Calculated properties

ZnGaAlS3O (P1) by HSE06 => ρ_calc 3.436 g/cm3, mean distance to the closest neighbouring atom 2.036 angstrom, cell length a 5.129 angstrom, unit-cell edge length b 5.201 angstrom, c-axis lattice parameter 6.066 angstrom, mean nearest-neighbour (NN) distance of sulfur for a coordination number of 3 2.298 angstrom
CaCu4In (F-43m), -1.5% uniaxial strain along [001] by r²SCAN => ρ_calc 7.357 g/cm3, mean distance to the closest neighbouring atom 2.654 angstrom, minimum first-shell coordination distance d_min of Cu 2.509 angstrom, d_max from Cu to its first coordination shell 2.558 angstrom, average transverse strain 0.519 %
MoCrCa₂O₈ (I-4m2) by r²SCAN => ρ_calc 3.425 g/cm3, mean distance to the closest neighbouring atom 1.823 angstrom, cell length a 7.318 angstrom, c-axis lattice parameter 6.447 angstrom, mean nearest-neighbour (NN) distance of chromium for a coordination number of 4 1.656 angstrom, mean nearest-neighbour (NN) distance of molybdenum for a coordination number of 4 1.767 angstrom
ZnPb₂MgTe₄ (R3m) by r²SCAN => ρ_calc 5.548 g/cm3, mean distance to the closest neighbouring atom 2.850 angstrom, cell length a 4.492 angstrom, c-axis lattice parameter 52.13 angstrom, mean bond length between the Pb site and its 4 nearest neighbours 3.155 angstrom
indium sulfide (In₂S₃) (C2/m) by r2SCAN+D3(BJ) => ρ_calc 4.006 g/cm3, mean distance to the closest neighbouring atom 2.429 angstrom, cell length a 14.51 angstrom, unit-cell edge length b 3.980 angstrom, c-axis lattice parameter 9.469 angstrom, cell angle beta (conventional cell) 98.94 deg [experiment: In2S3 (I41/amd): density = 4.63 g/cm³]
ThCr2Si2-type Rh₂BaAs₂ by r²SCAN => ρ_calc 7.652 g/cm3, mean distance to the closest neighbouring atom 2.643 angstrom, cell length a 4.051 angstrom, c-axis lattice parameter 13.04 angstrom, mean bond length between the Rh site and its 4 nearest neighbours 2.446 angstrom [experiment: a = 4.053, c = 12.77 Å (tetragonal ThCr2Si2 type, single crystal X-ray diffraction)]
Cu₄PdSc (F-43m) by r²SCAN => ρ_calc 8.370 g/cm3, mean distance to the closest neighbouring atom 2.556 angstrom, cell length a 6.853 angstrom, mean nearest-neighbour (NN) distance of copper for a coordination number of 6 2.423 angstrom
SrPd2SiSb (I4mm) by r²SCAN => ρ_calc 7.150 g/cm3, mean distance to the closest neighbouring atom 2.681 angstrom, cell length a 4.454 angstrom, c-axis lattice parameter 10.54 angstrom, mean bond length between the Sb site and its 5 nearest neighbours 2.700 angstrom
SnTi₃ (I4/mmm) by r²SCAN => ρ_calc 6.069 g/cm3, mean distance to the closest neighbouring atom 2.857 angstrom, cell length a 4.040 angstrom, c-axis lattice parameter 8.793 angstrom, mean bond length between the Sn site and its 12 nearest neighbours 2.943 angstrom [experiment: SnTi3 (P63/mmc): density = 6 g/cm³]
barium tetrafluorostannate (BaSnF₄) (Amm2) by r²SCAN => ρ_calc 4.812 g/cm3, mean distance to the closest neighbouring atom 2.293 angstrom, cell length a 5.754 angstrom, unit-cell edge length b 6.340 angstrom, c-axis lattice parameter 6.282 angstrom, mean bond length between the Sn site and its 4 nearest neighbours 2.214 angstrom [experiment: BaSnF4 (tetragonal, P4/nmm): density = 5.15 g/cm³ (X-ray density)]
L12 trititanium aluminide by r²SCAN => ρ_calc 4.291 g/cm3, mean distance to the closest neighbouring atom 2.858 angstrom, cell length a 4.041 angstrom, shortest Al nearest-neighbor distance 2.858 angstrom [experiment: Ti3Al (α2, D0_19, P63/mmc): density = 4.183 g/cm³]
Cu₂MgTe₂ (R-3m) by HSE06 => ρ_calc 6.065 g/cm3, mean distance to the closest neighbouring atom 2.638 angstrom, cell length a 4.279 angstrom, c-axis lattice parameter 21.07 angstrom, mean bond length between the Te site and its 7 nearest neighbours 2.806 angstrom
In₂Pt₂CdAl (P-4m2) by r²SCAN => ρ_calc 10.17 g/cm3, mean distance to the closest neighbouring atom 2.696 angstrom, cell length a 4.433 angstrom, c-axis lattice parameter 6.308 angstrom, mean bond length between the Al site and its 4 nearest neighbours 2.644 angstrom
BaAu2SiSe2Te2 (C2) by HSE06 => ρ_calc 6.461 g/cm3, mean distance to the closest neighbouring atom 2.548 angstrom, cell length a 10.84 angstrom, unit-cell edge length b 8.560 angstrom, c-axis lattice parameter 6.857 angstrom, cell angle beta (conventional cell) 128.2 deg
InAuNb₃Hf (P1) by r²SCAN => ρ_calc 11.28 g/cm3, mean distance to the closest neighbouring atom 2.849 angstrom, cell length a 5.732 angstrom, unit-cell edge length b 5.739 angstrom, c-axis lattice parameter 7.263 angstrom, mean bond length between the Au site and its 14 nearest neighbours 3.120 angstrom
HfMgN₂ (I4₁/amd) by r²SCAN => ρ_calc 8.589 g/cm3, mean distance to the closest neighbouring atom 2.197 angstrom, cell length a 4.418 angstrom, c-axis lattice parameter 9.143 angstrom, mean bond length between the Hf site and its 6 nearest neighbours 2.205 angstrom